DFT results

Crystal, Symmetry, Case, Functional, Remark, Result, measured
HoRh2, Fd-3m, -, HSEsol, -, cell volume per atom 16.7 Å3/atom, volume = 17.06 Å³/atom (diffraction)
diamond cubic Si, -, -, r²SCANh, without LO-TO splitting, highest-frequency Γ mode without LO–TO splitting 526 1/cm, "highest zone-centre phonon = 519 cm⁻¹ (diamond, Raman spectroscopy)"
Nb2CAs MAX phase, P63/mmc, -, B3LYP, "the same as without the splitting, since it is a metal in B3LYP", ω_max(Γ) with LO-TO splitting 585 1/cm, -
BaZnF4, Cmc21, -, DFT-r2SCAN, -, energy required to separate the solid into free neutral atoms 4.55 eV/atom, -
α-BaZn2As2, Pnma, -, vdW-DF-cx, -, ΔHf -0.72 eV/atom, -
Cs2AgBiBr6, Fm-3m, structure from r2SCAN with the rVV10 vdW correction, "G₀W₀@r²SCAN, plus r²SCAN's shift by spin-orbit coupling", -, calculated band gap 2.34 eV, band gap = 2.3 eV (indirect)
cadmoselite (CdSe), -, -, HSE06+D3, -, "calculated smallest direct band-gap energy Eg,dir 1.64 eV", "band gap = 1.73 eV (wurtzite, at Γ)"
Ca2N, R-3m, -, BLYP, -, elastic tensor component C33 50.3 GPa; elastic tensor component C44 2.7 GPa; elastic tensor component C66 35.1 GPa, -